| crystal | space group | theory | remark | volume per atom [Å³ per atom] | lab value |
|---|---|---|---|---|---|
| chalcopyrite ZnGeAs2 | I-42d | DFT-LDA | - | 21.7 | volume = 22.40 Å³/atom (diffraction) |
| Br1 Re3 Se2 Te2 | P-1 | PET-OMat-S+D3(BJ) (machine-learned potential) | - | 25.0 | - |
| barium stannate | Imma | DFT (PBEsol) | - | 14.1 | BaSnO3 (Pm-3m): volume = 13.87 Å³/atom (diffraction) |
| Mo1 O9 Te1 W1 | Amm2 | PET-OMAD-S (machine-learned potential) | - | 14.0 | - |
| gamma-TeO2 | P212121 | DFT (PBE) | - | 16.8 | volume = 15.23 Å³/atom (diffraction) |
| Ga4 Ge1 S8 | C2/m | DFT (PBEsol) | doubtful: it relaxed to a cell whose proportions differ from the given one's by over 8% | 20.6 | - |
| lithium gallium selenide | I-42d | MACE-MPA-0 (machine-learned potential) | - | 24.2 | LiGaSe2 (Pna21): volume = 22.98 Å³/atom (diffraction) |
| Ca1 La5 | C2/m | DFT (PBE) | - | 37.9 | - |
| cesium strontium bromide | Cm | rev-vdW-DF2 | doubtful | 42.2 | - |
| Li3 Na1 O12 V4 | C2 | DFT (PBEsol) | - | 13.0 | - |
| Al1 As1 In3 Sb3 | R3m | DFT (PBEsol) | - | 31.5 | - |
| ordered Zr$_{0.5}$Ti$_{0.5}$O$_2$ | P2$_1$ | PET-OMat-S (machine-learned potential) | - | 11.0 | - |
| Ba1 O6 Sr1 Zr2 | Amm2 | AM05 | - | 14.4 | - |
| MnV3Fe4Co4Si4 | P-43m | DFT (PBE) | - | 11.2 | - |
| Ni1 Tc1 | P4/mmm | r2SCAN meta-GGA | - | 12.3 | - |
| ordered Cs$_{0.75}$Rb$_{0.25}$O | C2 | DFT (PBEsol) | - | 24.5 | - |